DFT results

Q: What does DFT (r2SCAN) give for Ba2HgAs2 (space group Cmc21)?
A: The average volume per atom is 32.9 Å³/atom.

Task: estimate the DFT-PBEsol result for YCuTe2 (space group P-3m1) (remark: without LO-TO splitting).
Answer: ω_max(Γ) 189 1/cm

Task: estimate the DFT (r2SCAN) result for Ba2ZnMoO6 (space group Fm-3m) (remark: doubtful: two programs disagree under PBEsol).
Answer: hole conductivity effective mass (directional harmonic mean) 0.866 mₑ

Q: What does DFT (r2SCAN) give for Cu2ZnZrSe4 (space group Aem2)?
A: The ρ_calc is 5.366 g/cm^3, the mean nearest-neighbor separation is 2.415 Å, the length of lattice vector a is 7.950 Å, the unit cell dimension b is 8.156 Å and the c-axis lattice parameter is 11.45 Å.

Q: What does PBE+U give for V4CdO10 (space group C2/m)?
A: The formation energy from the elements is -2.23 eV/atom.

Q: What does rVV10 give for KrF2 (space group Fm-3m)?
A: The DOS near E_F (about ±0.2 eV) is 3.146 states/eV per atom, the average electron speed at the Fermi level is 0.869 10⁵ m/s and the ΔE (vs. P42/mnm phase) is 622.0 meV atom⁻¹.

Task: estimate the WC result for SiO2 (space group Cc).
Answer: average volume per atom 14.1 Å³/atom
Experimentally, it has a volume of 14.74 Å³/atom (diffraction).

Task: estimate the rVV10 result for C10H5Cl2NO2 (space group P-1) (at 1 GPa).
Answer: computed energy gap 2.65 eV

Task: estimate the DFT (r2SCAN) result for Ta3Nb2Rh (space group P4/mmm) ((001) biaxial strain, ε = -1.5%).
Answer: average volume per atom 17.0 Å³/atom

Q: What does GW (G0W0@PBE) give for C4Cl4S3 (space group P-1) (at 1 GPa)?
A: The computed direct gap E_g,dir is 4.284 eV.

Task: estimate the DFT-PBEsol result for MgSc5Mn3Ni3 (space group Imm2).
Answer: DOS near E_F (about ±0.4 eV) 1.258 states/eV per atom, spin polarisation in the vicinity of the Fermi level -51.40 % and largest atomic spin magnetic moment 2.975 Bohr magnetons

Task: estimate the r2SCAN+D3(BJ) result for urea phase IV (CH4N2O) (at 1 GPa).
Answer: hole conductivity effective mass (directional harmonic mean) 3.703 mₑ

Task: estimate the PET-OMat-S (machine-learned potential) result for VW2Se4Te2 (space group P3m1) (remark: doubtful: it includes the strain energy of another functional's geometry).
Answer: formation energy from the elements -0.43 eV/atom

Task: estimate the DFT-PBEsol result for SnReF6 (space group R-3) (on the lattice of PbReF6).
Answer: largest atomic spin magnetic moment 2.340 Bohr magnetons

Q: What does DFT-PBEsol give for Sc5Ag4Li (space group P4/mmm)?
A: The computed energy gap is 0.00 eV.

Task: estimate the MACE-MPA-0 (machine-learned potential) result for Ni2CuSn4 (space group R-3m).
Answer: incompressibility 81 GPa

Q: What does DFT (r2SCAN) give for ordered Fe3Al0.75Ga0.25 (space group Imm2) (spins antiparallel between neighbouring (010) planes)?
A: The DOS near E_F (about ±0.4 eV) is 0.882 states/eV per atom, the spin polarisation in the vicinity of the Fermi level is -0.56 % and the largest atomic spin magnetic moment is 2.271 Bohr magnetons.

Task: estimate the DFT-PBEsol result for Fe4Cu3Pt2 (space group Imm2).
Answer: formation energy from the elements -0.01 eV/atom

Q: What does DFT-PBE give for LaNiBC (space group P41)?
A: The length of lattice vector a is 3.947 Å and the c-axis lattice parameter is 14.86 Å.

Q: What does HSE06+D3 give for C6F6 (space group P21/c)?
A: The electron effective mass is 0.66 mₑ.

Task: estimate the PET-OMat-S (machine-learned potential) result for ordered AuAl0.5Ga0.5O2 (space group R-3m).
Answer: average volume per atom 12.0 Å³/atom

Q: What does DFT-PBEsol give for MgZn5S6 (space group C222) (in the MgCd5S6 lattice)?
A: The hole conductivity effective mass (directional harmonic mean) is 0.352 mₑ, the arithmetic mean of the Voigt and Reuss shear moduli is 25.08 GPa, the polycrystalline Young's modulus (Hill) is 56.39 GPa, the ν_VRH is 0.124 and the longitudinal sound speed in the polycrystalline material is 4.354 km s⁻¹.

Task: estimate the OFR2 result for Zr3IrCo2 (space group P-3m1) (remark: not the ground state).
Answer: DOS near E_F (about ±0.4 eV) 0.675 states/eV per atom, spin polarisation in the vicinity of the Fermi level 28.13 % and largest atomic spin magnetic moment 1.397 Bohr magnetons

Task: estimate the B1WC result for SbS2 (space group C2/m) (started as C2) (remark: doubtful: it includes the strain energy of another functional's geometry).
Answer: ΔE (vs. C2/m phase) 0.02 meV atom⁻¹

Q: What does DFT-PBEsol give for Ag4InSn2Sb (space group Pmm2)?
A: The formation energy from the elements is 0.02 eV/atom.

Q: What does DFT (r2SCAN) give for PbAg2SnS4 (space group I222) (started as I222 (form 1))?
A: The average volume per atom is 24.0 Å³/atom.

Q: What does OFR2 give for FeAg2 (space group Pnma) (remark: doubtful: it includes the strain energy of another functional's geometry)?
A: The formation energy from the elements is 0.28 eV/atom.

Q: What does MEAM (force field) give for Ni2Al3 (space group I4/mmm) (+2.4% uniaxial deformation along [100], cell otherwise fixed)?
A: The strain-induced change in total energy is 3.210 meV atom⁻¹ and the σ (uniaxial, tension positive) is 3.281 GPa.

Q: What does DFT (r2SCAN) give for Sr2RhCdN (space group P4/mmm) (+2% strain applied along the [001] axis)?
A: The mean transverse strain ε_trans is -0.609 %.

Task: estimate the DFT-PBEsol result for Li5HCl4 (space group I4/mmm) (+2% uniaxial strain along [110], other dimensions held).
Answer: strain-induced change in total energy 0.888 meV atom⁻¹ and σ (uniaxial, tension positive) 1.146 GPa

Q: What does hybrid DFT (HSE06) give for Al5SiTe4 (space group I4/m) (in the Sc5SiTe4 lattice)?
A: The DOS near E_F (about ±0.2 eV) is 0.259 states/eV per atom.

Q: What does SevenNet-l3i5+D3(BJ) (machine-learned potential) give for LiSb3O4Cl2 (space group Amm2)?
A: The incompressibility is 56 GPa.